DFT results

TaTi<sub>5</sub>Sb<sub>2</sub> in P-4m2, -1% uniaxial strain parallel to [001] | PBEsol | strain energy per atom: 1.003 meV per atom | axial stress under uniaxial loading (tensile positive): -1.942 GPa
Re<sub>2</sub>TiS<sub>4</sub>Se<sub>2</sub> in P3m1, lattice parameters set to NbRe<sub>2</sub>S<sub>4</sub>Se<sub>2</sub> values | vdW-DF3-opt2 | density of states N(E) averaged over approximately E<sub>F</sub> ± 0.2 eV: 0.587 states/eV per atom
AlB<sub>2</sub>N<sub>3</sub> in C2/m | HSE06@PBE | calculated electronic band gap: 4.4 eV
MnNaO<sub>2</sub> in P2/c | PET-OMat-S (machine-learned potential) | mean atomic volume: 11 Å³ per atom; vs measured: MnNaO2 (C2/m): volume 10.70 Å³/atom (diffraction)
C<sub>14</sub>H<sub>10</sub>B<sub>2</sub>Cl<sub>4</sub>O<sub>4</sub> in P-1 | r2SCAN+D4 | mean atomic volume: 12 Å³ per atom
C<sub>7</sub>H<sub>8</sub>O<sub>2</sub>Te in P-1, external pressure of 4 GPa | r2SCAN+D3(BJ) | mean atomic volume: 9 Å³ per atom
BiRbSTe in R3m | SevenNet-0 (machine-learned potential) | elastic tensor component C<sub>44</sub>: 12.83 GPa | Poisson's ratio (Hill): 0.329 | polycrystalline longitudinal sound velocity: 2.742 km/s | transverse elastic wave velocity in the polycrystal: 1.384 km/s | Debye temperature from elastic constants: 141.7 K
AlSn<sub>5</sub>Co<sub>6</sub> in Cmmm | r2SCAN+rVV10 (remark: doubtful: it includes the strain energy of another functional's geometry) | E<sub>f</sub>: 0.1 eV atom⁻¹
La2Cu2S5 in P42/m | PBEsol (remark: without LO-TO splitting) | highest optical phonon frequency at Γ: 325 cm^-1
CO<sub>2</sub> in Pnma | HSE06+D3 | a-axis lattice constant: 9.186 Å | length of lattice vector c: 3.780 Å | D<sub>calc</sub>: 1.591 g/cm3 | mean NN distance: 1.162 Å | distance from carbon to the closest atom in its first coordination shell: 1.162 Å | d<sub>max</sub> from C to its first coordination shell: 1.163 Å; vs measured: CO2 (dry ice, Pa-3): density 1.563 g/cm³
VHf<sub>2</sub>ScC<sub>4</sub> in P2/m | r2SCAN | E<sub>f</sub>: -0.8 eV atom⁻¹
Bi<sub>2</sub>CaO<sub>6</sub> in P-31m, -1% (10-10) biaxial strain | HSE06 | mean atomic volume: 15 Å³ per atom
Cr<sub>3</sub>Sn<sub>2</sub>S<sub>8</sub> in C2/m | PBEsol | magnetic moment per atom: 0.6 μB per atom
Ag12AuIn3 in P4/mmm | SOGGA | calculated electronic band gap: 0.0 eV
CdBaPCl in R3m | TM | mean atomic volume: 28 Å³ per atom
chalcopyrite InAgS<sub>2</sub>, +2.25% (001) biaxial strain | PBEsol | calculated minimum direct band gap: 0.221 eV; vs measured: unstrained InAgS2 (chalcopyrite, I-42d): band gap 1.9 eV (298 K, low-temperature form)